First-principles data

Task: estimate the DFT (r2SCAN) result for Pd5SiAs (space group P4/mmm, no. 123).
Answer: average DOS within approximately ±0.2 eV of the Fermi level 0.456 states/eV per atom, VRH shear modulus G 44.46 GPa, E_VRH 122.9 GPa, single-crystal elastic constant C11 213.3 GPa, single-crystal elastic constant C12 158.5 GPa and single-crystal elastic constant C13 151.3 GPa

Task: estimate the DFT (r2SCAN) result for RbAgCdTe2 (space group I-4m2, no. 119).
Answer: directionally averaged hole effective mass (harmonic mean) 0.950 mₑ

Task: estimate the hybrid DFT (HSE06) result for Nb2Mo3 (space group I4/mmm).
Answer: computed band-gap energy 0.00 eV

Q: What does DFT (r2SCAN) give for cubic In2O3 ((001)-plane biaxial strain: +1.2%)?
A: The minimum optical phonon frequency ω_min at the Γ point (imaginary modes negative) is 98.55 1/cm, the orientationally averaged electronic relative permittivity εr,∞ is 4.364 and the directionally averaged long-wavelength refractive index is 2.089.
Measurements on unstrained In2O3 (Ia-3) find an electronic permittivity of 4.08 (single crystal) and a refractive index of 1.95 (at 1250 nm).

Q: What does OFR2 give for fluorite-type PtAl2 (space group Fm-3m, no. 225) (under uniaxial strain of -1.2% in the [001] direction)?
A: The average DOS within approximately ±0.2 eV of the Fermi level is 0.395 states/eV per atom, the average band velocity magnitude at EF is 9.869 10⁵ m/s, the strain energy Es is 0.761 meV/atom and the uniaxial normal stress (compression negative) is -1.185 GPa.

Q: What does DFT-LDA give for In2Ga2P3As (space group P3m1, no. 156)?
A: The ΔEf is -0.27 eV atom⁻¹.

Q: What does AM05 give for Cd3STe2 (space group Imm2)?
A: The minimum optical phonon frequency ω_min at the Γ point (imaginary modes negative) is 33.20 1/cm.

Task: estimate the r2SCAN+D3(BJ)-ATM result for LuTaO4 (space group Cmcm).
Answer: ε(0) 9.1
In the lab, LuTaO4 (M'-type fergusonite, P2/a, P2/c) shows a static permittivity of 16.2 (ceramic, 300 K, infrared reflectivity fit).

Task: estimate the SG4 result for InAl2N3 (space group P-3m1, no. 164) (under uniaxial strain of +0.8% in the [11-20] direction).
Answer: strain energy Es 0.693 meV/atom and uniaxial normal stress (compression negative) 3.005 GPa

Task: estimate the PBEsol+SOC result for Ti2NiGa (space group P4/mmm) (on the lattice of Sc2NiGa).
Answer: computed band-gap energy 0.00 eV

Task: estimate the PET-MAD-S 1.6 (machine-learned potential) result for NbWRhAl (space group P4mm, no. 99).
Answer: ΔEf -0.33 eV atom⁻¹

Q: What does DFT (r2SCAN) give for Si3Ge5 (space group Amm2)?
A: The ΔEf is 0.01 eV atom⁻¹.

Q: What does rMS-RPBEl give for BaPdPO6 (space group P312, no. 149)?
A: The mean atomic volume is 13.9 Å³/atom.

Task: estimate the DFT (r2SCAN) result for Y2LuAlO (space group P4/mmm, no. 123).
Answer: a 4.750 Å, c lattice constant 4.540 Å, density ρ 6.415 g/cm3, average nearest-neighbor distance 2.515 Å, smallest first-neighbour distance of lutetium 2.270 Å and distance from Lu to its farthest first-shell neighbor 2.270 Å

Q: What does DFT (r2SCAN) give for ZrTiPd (space group I4mm, no. 107)?
A: The a is 3.169 Å, the c lattice constant is 10.76 Å, the density ρ is 7.546 g/cm3 and the average nearest-neighbor distance is 2.784 Å.

Q: What does hybrid DFT (HSE06) give for Cs5RbAu4I2 (space group C2/m, no. 12)?
A: The mean separation ⟨d⟩ between cesium and its 6 closest neighbors is 3.786 Å and the mean separation ⟨d⟩ between rubidium and its 6 closest neighbors is 3.686 Å.

Q: What does PET-OMat-S (machine-learned potential) give for CoCrN2 (space group P63mc, no. 186)?
A: The bulk modulus B0 is 282 GPa.

Q: What does DFT-LDA give for LiBaGaBi2 (space group I-4m2, no. 119)?
A: The ΔEf is -0.62 eV atom⁻¹.

Q: What does hybrid DFT (HSE06) give for L-Mg2NF?
A: The computed band-gap energy is 3.58 eV.

Q: What does DFT (PBEsol) give for LiGaSe2 (space group P-4m2, no. 115)?
A: The ΔEf is -0.86 eV atom⁻¹.

Task: estimate the DFT (PBEsol) result for Na3MoO3F3 (space group R3) (-1.5% biaxial strain in the (0001) plane).
Answer: mean atomic volume 13.1 Å³/atom
Experimentally, unstrained Na3MoO3F3 (R3) has a volume of 13.31 Å³/atom (diffraction).

Q: What does hybrid DFT (HSE06) give for ScAgCuCd (space group F-43m, no. 216)?
A: The bulk modulus B0 is 87 GPa.

Q: What does DFT (PBEsol) give for La4C3 (space group I-43d, no. 220)?
A: The mean atomic volume is 20.4 Å³/atom.

Task: estimate the hybrid DFT (HSE06) result for SnGe3 (space group R3m, no. 160) ((0001)-plane biaxial strain: +1.5%).
Answer: average DOS within approximately ±0.2 eV of the Fermi level 0.028 states/eV per atom

Q: What does DFT (r2SCAN) give for Li3Y2ScS3Te3 (space group P31m, no. 157)?
A: The computed band-gap energy is 1.80 eV.

Task: estimate the PET-OMAD-S (machine-learned potential) result for LaRhGa6 (space group P4/mmm).
Answer: mean atomic volume 18.4 Å³/atom

Q: What does HISS give for V3MoS5Se3 (space group P3m1, no. 156) (using the W3MoS5Se3 cell parameters)?
A: The magnetic moment is 0.25 μB per atom.

Q: What does PET-OMat-S (machine-learned potential) give for AgCu2Cl4 (space group I-4, no. 82)?
A: The mean atomic volume is 24.8 Å³/atom.

Q: What does WC give for Na3Sr3AsSb2 (space group P-62m, no. 189) (at p = 4.5 GPa)?
A: The mean atomic volume is 26.7 Å³/atom.

Task: estimate the r2SCAN+rVV10 result for MnCoP4 (space group P2/m, no. 10).
Answer: magnetic moment 0.16 μB per atom

Q: What does optB86b-vdW give for SrHfPd2 (space group P4/mmm) (remark: without LO-TO splitting)?
A: The highest Γ-point phonon frequency is 160 1/cm.

Task: estimate the DFT (PBEsol) result for Ir2PbGe (space group P-6m2, no. 187).
Answer: largest normal-mode wavenumber at the simulation cell's Brillouin-zone center 218.4 1/cm and IrPb–IrGe mixing energy (P63/mmc endmembers as reference) 67.68 meV/atom